Fe2Co2Ni (space group R3m), -4.5% biaxial strain in the (0001) plane; BLYP; magnetization M 1.56 Bohr magnetons per atom
antiperovskite Fe3RhN (space group #221); HSEsol; magnetization M 2.00 Bohr magnetons per atom; vs measured: net moment = 1.66 μB/atom (from the saturation magnetisation)
VSeNbO6 (space group #46); PBE+U; magnetization M 0.00 Bohr magnetons per atom
D03 Fe3Al; r²SCAN+rVV10; magnetization M 1.75 Bohr magnetons per atom; vs measured: saturation moment per atom = 1.3 μB